{"formula": "TaNb2Al", "sg": "P4/mmm", "xc": "WC", "formation energy [eV/atom]": -0.16}
{"formula": "MgZrAuPd", "sg": "F-43m", "xc": "PBEsol+SOC", "formation energy [eV/atom]": -0.66}
{"formula": "BaGa2Pd2Sc", "sg": "P-3m1", "case": "on the lattice of BaYPd2Ga2", "xc": "r2SCAN+SOC", "density of states within about 0.2 eV of the Fermi level [states/eV per atom]": 0.786}
{"formula": "BiInO2Y6", "sg": "Fm-3m", "case": "-0.5% uniaxial strain along [110]", "xc": "HSE", "volume [Å³/atom]": 21.8}
{"formula": "In2Al3P4Sb", "sg": "R3m", "xc": "GFN1-xTB (tight binding)", "remark": "without LO-TO splitting", "highest zone-center phonon [cm-1]": 455}
{"formula": "AgInPdPt", "sg": "Pmmm", "xc": "r²SCAN", "remark": "without LO-TO splitting", "highest zone-center phonon [cm-1]": 186}
{"formula": "Ag2Ni5Pd3", "sg": "C2", "xc": "SevenNet-l3i5 (machine-learned potential)", "formation energy [eV/atom]": 0.13}
{"formula": "Cd2MgO3", "sg": "P-3m1", "xc": "r²SCAN", "volume [Å³/atom]": 11.9}
{"formula": "AlNiSc2", "sg": "Pmm2", "xc": "HSE", "remark": "without LO-TO splitting", "highest zone-center phonon [cm-1]": 373}
{"formula": "FeV4W3", "sg": "Im-3m", "case": "+5.4% shear strain between [110] and [001]", "xc": "TASK", "density of states within about 0.2 eV of the Fermi level [states/eV per atom]": 0.450}
{"formula": "Ti2TaVGe2", "sg": "P-4m2", "case": "on the lattice of Ti2ZrVGe2", "xc": "HSE", "lowest optical phonon at the zone centre (negative if imaginary) [cm⁻¹]": 107.2}
{"formula": "BaO6Pb2Sr", "sg": "Imm2", "xc": "PBEsol+D3(BJ)", "volume [Å³/atom]": 15.3}
{"formula": "Fe2LaSi2", "sg": "I4/mmm", "xc": "SevenNet-l3i5 (machine-learned potential)", "volume [Å³/atom]": 16.3}
{"formula": "Al2As3In2P", "sg": "P3m1", "xc": "HSE", "computed smallest direct gap [eV]": 1.561}
{"formula": "Zn2SO", "sg": "Pmc21", "xc": "r²SCAN", "volume [Å³/atom]": 15.3}
{"formula": "Au3C6KNa2", "sg": "C2/m", "xc": "r²SCAN", "computed band gap [eV]": 1.65}
{"formula": "AgIn2", "sg": "Fm-3m", "xc": "GGA-PBEsol", "volume [Å³/atom]": 23.5, "experiment": "AgIn2 (I4/mcm): volume 22.17 Å³/atom (diffraction)"}
{"formula": "CoSe2Ti3Zr3", "sg": "P-62m", "xc": "rev-vdW-DF2", "density of states within about 0.2 eV of the Fermi level [states/eV per atom]": 0.765}
{"formula": "ilmenite-type zinc metagermanate", "sg": "R-3", "case": "-1.2% biaxial strain in the (0001) plane", "xc": "PET-OMat-S (machine-learned potential)", "energy relative to the unstrained cell [meV/atom]": 3.889, "mean in-plane stress, positive in tension [GPa]": -5.124}
{"formula": "pilsenite (Bi4Te3)", "case": "at 1.5 GPa", "xc": "rVV10", "lowest optical phonon at the zone centre (negative if imaginary) [cm⁻¹]": 31.21}
{"formula": "C2N4NbV5", "sg": "Amm2", "case": "on the lattice of Ta5NbC2N4", "xc": "GGA-PBEsol", "density of states within about 0.4 eV of the Fermi level [states/eV per atom]": 0.428}
{"formula": "GeMgS2", "sg": "R-3m", "xc": "revPBE0", "computed band gap [eV]": 2.22}
{"formula": "half-Heusler BiCoHf", "sg": "F-43m", "xc": "LDA (VWN)", "electron effective mass [m_e]": 1.46}
{"formula": "Co2IrTi", "sg": "P4/mmm", "xc": "GGA-PBEsol", "remark": "without LO-TO splitting", "highest zone-center phonon [cm-1]": 269}
{"formula": "Cd3MgS2Te2", "sg": "R3m", "xc": "rMS-RPBEl", "remark": "doubtful: it includes the strain energy of another functional's geometry", "formation energy [eV/atom]": -0.60}
{"formula": "SiGe5P6", "sg": "Cm", "xc": "rVV10", "remark": "without LO-TO splitting", "highest zone-center phonon [cm-1]": 443}
{"formula": "Sc2NS", "sg": "R3m", "xc": "r²SCAN", "volume [Å³/atom]": 14.4}
{"formula": "N2NiPb2", "sg": "Fmmm", "xc": "SevenNet-l3i5 (machine-learned potential)", "highest zone-centre vibration of the computed cell [cm⁻¹]": 683.4}
{"formula": "GePb9", "sg": "R3m", "xc": "GGA-PBEsol", "computed band gap [eV]": 0.00}
{"formula": "TiNi2Si2", "sg": "I4/mmm", "xc": "PET-OMat-S (machine-learned potential)", "bulk modulus [GPa]": 163}
{"formula": "GeRu2SiY", "sg": "Fmm2", "xc": "HISS+SOC", "volume [Å³/atom]": 16.8}
{"formula": "Cd2Cl2F4InTl", "sg": "I4mm", "case": "at 2 GPa", "xc": "LDA", "volume [Å³/atom]": 18.8}